Calculated properties

1. CuAu-ordered Ga0.5Al0.5As: PBEsol volume 23 Å³ per atom
2. Y9Sc2InN12 in No. 12: PET-OMat-S (machine-learned potential) volume 14 Å³ per atom
3. PbVO2S in No. 123, at 6 GPa: MACE-MPA-0 (machine-learned potential) volume 15 Å³ per atom
4. WTaIrPt in No. 25, at 12 GPa: PBE volume 15 Å³ per atom
5. YAl2N3 in No. 164: PET-MAD-S 1.6 (machine-learned potential) volume 10 Å³ per atom
6. InGaSe2Te in No. 160, at 3 GPa: LDA volume 23 Å³ per atom
7. Zr5TaC4 in P3m1: PW91 volume 15 Å³ per atom
8. monoclinic CoGe, -0.8% (001) biaxial strain: PBEsol volume 13 Å³ per atom
9. SrAg2ZrSn2 in No. 160, +1.6% (0001) biaxial strain: AM05 volume 26 Å³ per atom
10. NiRh2Al5 in Pmm2: PBE volume 14 Å³ per atom
11. Ba2TiRuO6 in No. 123: SevenNet-l3i5 (machine-learned potential) volume 13 Å³ per atom
12. LiMn2Te4 in No. 227: PBE volume 27 Å³ per atom
13. InGa3P3As in No. 8: PBEsol volume 22 Å³ per atom
14. InGa6As7 in R3m, -0.8% biaxial strain in the (11-20) plane: PET-MAD-S 1.6+D3(BJ) (machine-learned potential) volume 23 Å³ per atom
15. Mn3AlGe in No. 221, at 10 GPa: r2SCAN volume 17 Å³ per atom
16. Ru2PtNiGe4 in No. 6, +0.8% (001) biaxial strain: PBE volume 15 Å³ per atom
17. Pb6S3SeTe2 in No. 12, +1% (100) biaxial strain: LDA volume 28 Å³ per atom
18. Cu2MnTiS4 in No. 121: MACE-MPA-0 (machine-learned potential) (remark: not the ground state) volume 20 Å³ per atom
19. PdTa2P3F3 in No. 8: PBE+D3(BJ) volume 16 Å³ per atom
20. Ba3Zr2SnO9 in No. 123: PBEsol volume 14 Å³ per atom
21. ordered In0.2Al0.8 in No. 166: PET-OMat-S (machine-learned potential) volume 19 Å³ per atom
22. Mn3Ni2AgP3 in No. 38: MACE-MPA-0 (machine-learned potential) volume 13 Å³ per atom
23. ordered Hf0.5Zr0.5O2 in No. 115: PET-OMat-S+D3(BJ) (machine-learned potential) volume 11 Å³ per atom
24. h-BN-type MgO: WC volume 11 Å³ per atom [experimental value: MgO (Fm-3m): volume 9.35 Å³/atom (300 K, diffraction)]